Computed values

At the PBE+D3(BJ) level, a sheet of InS [P-6m2] (1 layer) shows a mean nearest-neighbor separation of 2.531 angstrom, a geometric thickness (center to center of the outermost atoms) of 5.189 angstrom and an a of 3.860 angstrom.
At the GGA-PBEsol level, the (11-20) surface of In2NAs [R3m] (3.9 Å film) shows a mean nearest-neighbor separation of 2.200 angstrom, a distance between the top and bottom atomic planes of the slab of 3.079 angstrom and a shortest interatomic distance of 2.067 angstrom.
According to GGA-PBEsol, the point defect Ta_Ti (8-fold site) in Ti5Ge3 [P6_3/mcm, #193] (1 of 20 replaced) has an electronic DOS in a window of about ±0.4 eV centered on the Fermi energy of 0.719 states/eV per atom.
According to SevenNet-0 (machine-learned potential), FeAl2F9 [P-3m1, #164] has a bulk modulus of 101 GPa.
According to WC, the neutral point defect Vac_W in TaWTe4 [P-6m2, #187] (24-atom simulation cell, with respect to the elemental phases) (remark: doubtful: it includes the strain energy of another functional's geometry) has a formation enthalpy of 2.48 eV.
According to GGA-PBEsol, Mg5ZnS2Se3Te [Pm, #6] has a CBM effective mass of 0.19 m₀.
According to HSEsol, Er substituting for Sc (site 2 of 2) in Sc2InAlO6 [R3] (1 in 8) (remark: doubtful) has a calculated width of the largest electronic gap close to E_F of 5.335 eV.
According to r2SCAN+rVV10, an isolated sheet of HfZrS4 [C2/m, #12] (1 monolayer) has a calculated lowest direct band-gap energy E_dir of 1.440 eV.
According to GGA-PBEsol, Si3Ge2Sn [P3m1] has a cell volume per atom of 23.2 Å³ per atom.
At the MACE-MPA-0+D3(BJ) (machine-learned potential) level, Ga5AlSb4As2 [C2, #5] shows a bulk modulus of 57 GPa.
At the DFT-LDA level, an isolated sheet of WMoS2Se2 [Pm, #6] (1 monolayer) (remark: doubtful: it includes the strain energy of another functional's geometry) shows a formation energy from the elements of -0.80 eV/atom.
At the GGA-PBE level, the (0001) face of Zr3CN [R-3, #148] (film thickness 21.1 Å) (remark: doubtful: it includes the strain energy of another functional's geometry) shows an E_surf of 2.93 J m⁻².
According to DFT-LDA, an isolated sheet of Bi3SbAs2Se3Te6 (remark: doubtful) has an electron affinity (EA) of 4.98 eV.
According to MACE-MPA-0 (machine-learned potential), the (100) face of FeSbAs [Pmn2_1, #31] (film thickness 6.0 Å) has an E_surf of 1.09 J m⁻².
At the GGA-PBEsol level, In2GaN2As [Imm2, #44] shows an a of 3.527 angstrom, a lattice parameter b of 3.741 angstrom, a unit-cell parameter c of 15.93 angstrom, a density of 6.357 g/cm³, a mean nearest-neighbor separation of 2.164 angstrom and a shortest interatomic distance of 2.032 angstrom.
According to GGA-PBE, the (010) face of In2GaP2As [Imm2, #44] (film thickness 8.3 Å) has an ionization energy of 5.02 eV.
As measured, ZrO2 (P21/c) has a volume of 11.74 Å³/atom (diffraction). According to GGA-PBEsol, monoclinic ZrO2 [P21/c] has a cell volume per atom of 11.6 Å³ per atom.
According to r2SCAN meta-GGA, the (110) surface of 3C-SiC [F-43m] (12.3 Å film, hydrogen-capped) has an ionization energy of 5.29 eV.
According to GGA-PBEsol, the (001) face of clinopyroxene magnesium metagermanate (film thickness 10.2 Å) has an electron affinity (EA) of 3.77 eV.
At the PET-OMat-S (machine-learned potential) level, the point defect Sb_S (site 3 of 4) in HgZn3S4 [Pm, #6] (biaxial ε_∥ = +2% in (010) ∥ {11-20}_hex of the parent lattice, 1 of every 16) shows a substitution energy E_sub of 2.58 eV.
According to PBE+D3, a neutral O vacancy (site 2 of 3) in Sn3GeO8 [Immm] (24-atom cell, from the pure elements) (remark: doubtful: it includes the strain energy of another functional's geometry) has a formation enthalpy of 3.59 eV.
At the CHGNet 0.3.0 (machine-learned potential) level, PbSnSeTe [R3m, #160] shows a cell volume per atom of 31.3 Å³ per atom.
According to PET-OMat-S (machine-learned potential), MnFeCo2B2 [Fmm2, #42] has an enthalpy of mixing ΔH_mix from the Fmmm end members FeCoB and MnCoB of 15.84 meV atom⁻¹.
At the DFT-LDA level, the (100) face of body-centered tetragonal zinc monoxide (film thickness 8.3 Å) shows an E_surf of 1.05 J m⁻².